According to LDA, a neutral Ga vacancy in La2GaAlO6 (C2/m) (40-atom cell) has a mean outward shift of the defect site's first shell of neighbours of 0.076 Å and a largest shift of a host atom of 0.144 Å.
According to PET-MAD-S 1.6 (machine-learned potential), S3SeZn4 (#215) has a volume of 20.4 Å³/atom.
At the r2SCAN level, the Co2MnPd(110) surface (#99) (7.8 Å thick film) shows a net moment of 2.06 μB/atom.
At the PBEsol level, BaF6Li2Sr (#123) shows an energy of formation of -3.51 eV/atom.
As measured, Pd (Fm-3m) has a volume of 14.75 Å³/atom (diffraction). At the MEAM (force field) level, dhcp Pd (P63/mmc) shows a volume of 14.7 Å³/atom.
According to rev-vdW-DF2, a sheet of delta-GaSe (P63mc) (3 layers) has a hole mass (harmonic mean over directions) of 1.851 m_e.
At the MACE-MPA-0 (machine-learned potential) level, AgIr (#123) (remark: doubtful: the cell and its end members may not have kept one structure) shows an energy of mixing from Ir and Ag in the Fm-3m structure of 570.0 meV/atom.
According to PBEsol, a film with its surfaces parallel to the (110) planes of AlNi (~14 Å thick, outermost Al replaced by Ge) has a work function of 4.78 eV.
According to MACE-MPA-0+D3(BJ) (machine-learned potential), GaLu3O6 (#146) has a bulk modulus of 163 GPa.
At the r2SCAN level, the (010) surface of HfWO4 (Pmmm) (17.1 Å film) shows a density of states within about 0.2 eV of the Fermi level of 0.607 states/eV per atom.
At the LDA level, Hf2Se5TeZr (#8) (remark: doubtful) shows a density of states within about 0.2 eV of the Fermi level of 0.118 states/eV per atom.
According to PBEsol, HfZr2TiSO7 (C2) (remark: doubtful) has a hole mass (harmonic mean over directions) of 1.287 m_e.
At the LDA level, B2CFe2Lu (#69) shows a density of states within about 0.4 eV of the Fermi level of 0.585 states/eV per atom, a spin polarisation near the Fermi level of -45.47 % and a largest spin moment on one atom of 1.458 μB.
At the HSE06 level, a sheet of In2SeS (R3m) (3 layers) shows a computed smallest direct gap of 1.815 eV.
According to HSE06@PBE, the GeSi(001) surface (#15) (11.1 Å layer with hydrogen surface passivation) has a computed smallest direct gap of 1.752 eV.
At the LDA level, the AlN3ScY(11-20) surface (#156) (7.9 Å thick film) shows a surface energy of 2.46 J/m2.
At the PBE level, the BiBrHgZn(11-20) surface (#156) (9.4 Å thick film) shows a computed smallest direct gap of 0.491 eV.
At the PBE level, the Al2As3Ga3P2(11-20) surface (#160) (6.0 Å thick film) shows an electron affinity of 4.86 eV.
According to PBE, the (010) surface of Fe3CoPdNi (Amm2) (5.6 Å film) has a net moment of 1.94 μB/atom.
According to PET-OMat-S (machine-learned potential), GeSi7 (#215) has a volume of 20.8 Å³/atom.
At the MS2 level, a two-dimensional structure of S2Ta (#166) (N = 4 layers) (remark: doubtful: the differences between the cells may be largely numerical noise or rounding) shows a density of states within about 0.2 eV of the Fermi level of 0.465 states/eV per atom.
In experiments on Ge2N2O (Cmc21), the volume is 13.68 Å³/atom (diffraction). According to r2SCAN, Ge2N2O (#36) has a volume of 13.8 Å³/atom.
As measured, PtZn (P4/mmm) has a volume of 14.40 Å³/atom (diffraction). At the MACE-MPA-0 (machine-learned potential) level, PtZn (#12) shows a volume of 14.6 Å³/atom.
At the PBEsol level, the AlAsGa3P3(010) surface (#8) (9.8 Å thick film) shows an electron affinity of 4.34 eV.
According to LDA, Cd4Te5Zn (#44) has a mean electron mass of 0.04 m_e.
According to PBE, an Al-for-Zn substitution (AlZn) in As2CaZn2 (#164) (1 in every 12 substituted) has a substitution energy of 0.34 eV.
According to PBEsol, a neutral missing Ta atom (VTa) in Si4TaW (#12) (36-atom supercell, referenced to the pure elements) (remark: doubtful: it includes the strain energy of another functional's geometry) has a defect formation energy of 4.39 eV.
According to LDA, the HLi4N(001) surface (#88) (9.8 Å thick film) has a computed smallest direct gap of 1.184 eV.
According to PBE, CaO12Ru2Sc2Sr3 (#146) has a net moment of 0.30 μB/atom.
At the MACE-MPA-0 (machine-learned potential) level, the CdTe3Zn2(100) surface (#119) (6.6 Å thick film) shows a surface energy of 0.19 J/m2.
At the LAK level, a Bi-for-Ta substitution (BiTa) (3-fold site) in N2TaTi (#174) (x_Bi = 16.7%) shows a density of states within about 0.4 eV of the Fermi level of 0.377 states/eV per atom.
According to PBE+D3(BJ), a Cd-for-Hg substitution (CdHg) in BaHg (#221) (1 in every 16 substituted) has a substitution energy of 0.52 eV.